Computed values

| Formula | Symmetry | Case | observed | Theory | Remark | CBM effective mass [mₑ] |
|---|---|---|---|---|---|---|
| trigonal InN3ScY | P3m1 | - | - | r2SCAN+D3(BJ) | - | 0.49 |
| monoclinic OPb6S5 | C2/m | - | - | r2SCAN | doubtful | 0.16 |
| rhombohedral Cd2S4SeZn3 | R3m | pressurized to 1 GPa | - | PBEsol | - | 0.13 |
| HfZr3O8 | P-4m2 | - | - | revPBE | - | 0.92 |
| wurtzite ZnTe | P63mc | - | ZnTe (F-43m): electron mass 0.13 m_e | PBE | - | 0.08 |
| Zn2InAl3O8 | R-3m | at 8 GPa | - | r2SCAN | - | 0.34 |
| nitratine (NNaO3) | - | - | - | mBJ | doubtful | 5.16 |
| Sr2TiSnO6 | P4/mmm | - | - | LDA | doubtful | 1.65 |
| monoclinic O2Zr | P21/c | biaxially strained by -3% in the (001) plane | - | vdW-DF-cx | - | 1.91 |
| monoclinic O4SnZr | Pc | - | - | PBEsol+U | - | 0.54 |
| monoclinic AsClO4Y4 | P2/m | +1% uniaxial deformation along [010], cell otherwise fixed | - | LDA | - | 0.64 |
| CuGaAsCl | I212121 | - | - | MS2 | - | 0.10 |
| monoclinic CrPS4 | C2/m | biaxially strained by -1.5% in the (001) plane | - | LDA | doubtful | 1.51 |
| orthorhombic ordered Hf0.5Ti0.5O2 | Pmn21 | under +3.38% shear between [001] and [010] | - | PBE | - | 1.13 |
| Ga2InP3 | P3m1 | - | - | PBEsol | - | 0.09 |
| monoclinic GeHfN8Si4 | Pm | biaxially strained by +2.4% in the (001) plane | - | GFN1-xTB (tight binding) | doubtful | 4.67 |
| monoclinic MoSSe | C2/m | biaxially strained by -1% in the (100) plane | - | r2SCAN+D3(BJ) | doubtful | 0.57 |
| hexagonal AsCa2H | P-6m2 | pressurized to 6 GPa | - | optB88-vdW | - | 1.37 |
| InSc2AlO6 | R3 | - | - | PBEsol | - | 0.46 |
| rhombohedral CuF5Li4 | R-3m | - | - | PBE | - | 1.59 |
| monoclinic HfO8Sn2Zr | P2 | - | - | TPSS | - | 0.40 |
| trigonal ordered WSe0.75Te1.25 | P3m1 | biaxially strained by +0.8% in the (0001) plane | - | rev-vdW-DF2 | doubtful | 0.54 |
| monoclinic BaO2STi | Pm | [010] axis strained uniaxially by -0.8% | - | r2SCAN | doubtful | 1.13 |
| hexagonal AlGaIn2O6 | P-6m2 | - | - | SCAN | - | 0.25 |
| LiCaHfNbO6 | F-43m | - | - | PBEsol | - | 0.48 |
| YSc2GaN4 | Cm | at 16 GPa | - | GLLB-SC | - | 0.36 |
| Ba3ZrTi2O9 | Cmm2 | - | - | r2SCAN | - | 0.70 |
| brookite TiO2 | Pbca | - | TiO2 (anatase, I41/amd): electron mass 1 m_e (approximate) | LDA | - | 1.70 |
| orthorhombic K4P2Zn | C2221 | - | - | RPBE | - | 0.27 |
| monoclinic O3TiZn | C2/m | - | - | LDA | - | 1.44 |
| tetragonal I6LiNaO16 | P-4 | pressurized to 10 GPa | - | r2SCAN | - | 0.58 |
| InGa5N6 | P3m1 | +3% biaxial strain in the (0001) plane, other dimensions held | - | PBEsol | - | 0.10 |